Simulation summary

Crystal & Space group & System & Method & Remark & Result & measured \\
\hline
tetragonal AgAlH$_{4}$ & I4$_{1}$/a, tetragonal & on the lattice of NaAlH4 & PET-MAD-S 1.6 (machine-learned potential) & - & softest optical mode frequency at q = 0 (negative if unstable) -98.95 cm^-1 & - \\
InGaPSb & Pmm2 & on the lattice of InGaAsSb & DFT (PBEsol) & - & isotropic shear modulus μ (Hill approximation) 28.96 GPa; Hill-averaged Young's modulus 71.16 GPa & - \\
tetragonal Ni$_{2}$GaAl & P4/mmm, tetragonal & - & DFT (LDA) & - & average volume per atom 11 Å3/atom & - \\
tetragonal SnO$_{2}$ (tin(IV) oxide) & P4$_{2}$/nmc, tetragonal & - & hybrid DFT (HSE06) & - & calculated bandgap 2.4 eV & SnO2 (P42/mnm): band gap = 3.47 eV (298 K) \\
orthorhombic Al$_{4}$N$_{2}$PAs & Imm2, orthorhombic & - & PBE+D3(BJ) & - & average volume per atom 19 Å3/atom & - \\
B2 ruthenium monosilicide & - & - & DFT (r2SCAN) & - & average volume per atom 12 Å3/atom & - \\
trigonal GaAl$_{2}$As$_{3}$ & P3m1, trigonal & - & DFT (PBE) & - & CBM effective mass 0.07 m0 & - \\
B2 CuZr & - & +3% biaxial strain in the (111) plane & EAM (force field) & - & softest optical mode frequency at q = 0 (negative if unstable) 186.0 cm^-1 & - \\
half-Heusler ZrCoSb & - & - & DFT (r2SCAN) & - & reciprocal of the direction-averaged inverse hole effective mass 1.193 m0 & - \\
monoclinic Sc$_{3}$Ga$_{2}$Al$_{3}$N$_{8}$ & Cm, monoclinic & - & DFT (PBE) & - & CBM effective mass 0.72 m0 & - \\
CrOCl (chromium(III) oxide chloride) & - & nanosheet, +1.6% biaxial strain in its plane & hybrid DFT (HSE06) & - & ionisation energy 7.7 eV & - \\
orthorhombic PdSn$_{4}$ & Ccce, orthorhombic & -1% uniaxial strain along [001] & DFT (r2SCAN) & - & average volume per atom 24 Å3/atom & unstrained PdSn4 (Ccce): volume = 23.55 Å³/atom (diffraction) \\
orthorhombic WMoN$_{2}$ & Pmm2, orthorhombic & -2% biaxial strain in the (100) plane & DFT (PBEsol) & - & density of electronic states g(E) within roughly 0.2 eV on either side of the Fermi level 0.493 states/eV per atom; energy relative to the unstrained structure 20.18 meV per atom; average in-plane normal stress (+ tensile, − compressive) -16.67 GPa & - \\
HgTe & F-43m & - & PBE0 & - & calculated bandgap 0.0 eV & band gap = 0.0 eV (300 K) \\
monoclinic Al$_{3}$GaO$_{6}$ & Cm, monoclinic & -4.5% biaxial strain in the (010) plane & PBE+D3(BJ) & - & CBM effective mass 0.38 m0 & - \\
orthorhombic TaWMo$_{2}$As$_{4}$ & Pmm2, orthorhombic & - & PET-MAD-S 1.6 (machine-learned potential) & - & softest optical mode frequency at q = 0 (negative if unstable) 65.33 cm^-1 & - \\
monoclinic HfPtS$_{4}$ & P2/m, monoclinic & +1.2% biaxial strain in the (100) plane & GW (G0W0@LDA) & doubtful: the step to a band edge, which was taken from another method's bands, may not hold here & calculated minimum direct band gap 1.591 eV & - \\
cubic Sn$_{3}$C$_{5}$ & P-43m, cubic & - & DFT (PBEsol) & - & mass density 6.772 g/cm3; nearest-neighbor distance averaged over all atoms 1.842 angstrom; lattice parameter along the a axis 4.673 angstrom; mean bond length between the Sn site and its 4 nearest neighbours 2.183 angstrom & - \\
cubic zinc monosulfide & - & +0.5% biaxial strain in the (001) plane & DFT (PBE) & - & energy relative to the unstrained structure 0.272 meV per atom; average in-plane normal stress (+ tensile, − compressive) 0.454 GPa & - \\
tetragonal BaAl$_{2}$HfO$_{6}$ & P4/mmm, tetragonal & - & MS2 & - & calculated bandgap 2.2 eV & - \\
TiZrO4 & Cmmm & - & DFT (PBE) & - & average volume per atom 12 Å3/atom & - \\
rock-salt GaP & Fm-3m & - & SevenNet-l3i5 (machine-learned potential) & - & isotropic shear modulus μ (Hill approximation) 41.85 GPa; Hill-averaged Young's modulus 107.3 GPa; elastic constant C$_{11}$ 177.2 GPa; elastic constant C$_{12}$ 34.11 GPa; elastic constant C$_{44}$ 28.79 GPa & GaP (F-43m): shear modulus = 56.5 GPa, Young's modulus = 140 GPa \\
rhombohedral MgZnHfSiO$_{6}$ & R3, rhombohedral & - & GW (G0W0@PBE) & - & calculated minimum direct band gap 5.908 eV & - \\
tetragonal La$_{2}$AlRuSe$_{6}$ & P4/mmm, tetragonal & - & DFT (LDA) & - & mass density 6.500 g/cm3; nearest-neighbor distance averaged over all atoms 2.594 angstrom; lattice parameter along the a axis 4.794 angstrom; unit-cell parameter c 9.779 angstrom; mean bond length between the Se site and its 2 nearest neighbours 2.413 angstrom & - \\